First-principles data

Calculations on Sr3Cr2S8 [R-3m] with r²SCAN yield an energy of formation of -1.31 eV/atom.
With PBEsol, we obtain for monoclinic Cu₂Ni₂IrCo [C2/m] an energy of formation of 0.09 eV/atom.
Calculations on monoclinic Hg₂Ge₂As₃P [C2] with PBEsol yield a volume of 24.5 Å³/atom.
Calculations on orthorhombic NiBa₄ [Fdd2] with r²SCAN yield a lattice constant a of 14.90 Å, a lattice constant b of 15.23 Å, a lattice constant c of 9.134 Å, a density of 3.897 g/cm³ and a mean distance to the nearest neighbour of 3.065 Å.
Calculations on tetragonal Al₂Ir₃Nb [P4/mmm] with PBEsol (remark: without LO-TO splitting) yield a top optical phonon of 406 cm-1.
With optB88-vdW, we obtain for Ca2Au2Ga3Al [Cm] (+2.4% uniaxial strain along [100]) a density of states within about 0.2 eV of the Fermi level of 0.298 states/eV per atom.
Calculations on monoclinic GeGa₂S₄ [C2/m] with PET-MAD-S 1.6 (machine-learned potential) yield a volume of 21.3 Å³/atom.
Calculations on a 2D form of CeNI with r²SCAN yield an ionization energy of 6.37 eV.
Calculations on CaMg [Pnma] with r²SCAN yield a volume of 31.2 Å³/atom.
With PBEsol+DMFT, we obtain for tetragonal AuRh₆Co [P4/mmm] (remark: not the ground state) a largest lasting moment of a d shell in the paramagnet of 1.195 μB, a largest instantaneous moment of a d shell of 1.833 μB and a mass enhancement of the quasiparticles of 1.619.
Calculations on trigonal MnSe [P3̄m1] with LDA yield a calculated smallest direct gap of 1.019 eV. Experimentally, MnSe (F-43m) has a band gap of 3.4 eV (film).
Calculations on triclinic AuAgCaSiTe₃Se [P1] with HSE06 yield a calculated band gap of 1.75 eV.